## Li3In2 [R-3m]
r2SCAN results
a: 4.738 Å
unit-cell parameter c: 14.62 Å
density: 4.390 g/cm³
mean nearest-neighbour (NN) spacing: 2.852 Å
average nearest-neighbor distance around Li (CN = 8): 2.902 Å
lab value: a = 4.748, c = 14.74 Å (diffraction)

## MgAu2PbSn2 [R3m], Pb-site Cd, 1 in 4
PBEsol results
a: 4.614 Å
unit-cell parameter c: 23.26 Å
mean distance between the dopant and its 10 nearest neighbours: 3.128 Å
change in cell volume per atom: -1.891 %

## RbAg4In6 [P-6m2], Ag-site Hg (9-fold site), 12.5% Hg
r2SCAN results
a: 8.222 Å
unit-cell parameter c: 4.646 Å
mean distance between the dopant and its 9 nearest neighbours: 3.015 Å
change in cell volume per atom: 1.797 %

## PtCuAsS2 [Cmc2_1]
r2SCAN results
a: 3.767 Å
cell length b: 15.83 Å
unit-cell parameter c: 5.871 Å
lab value: a = 3.756, b = 15.876, c = 5.852 Å (diffraction, on the paper's own axes)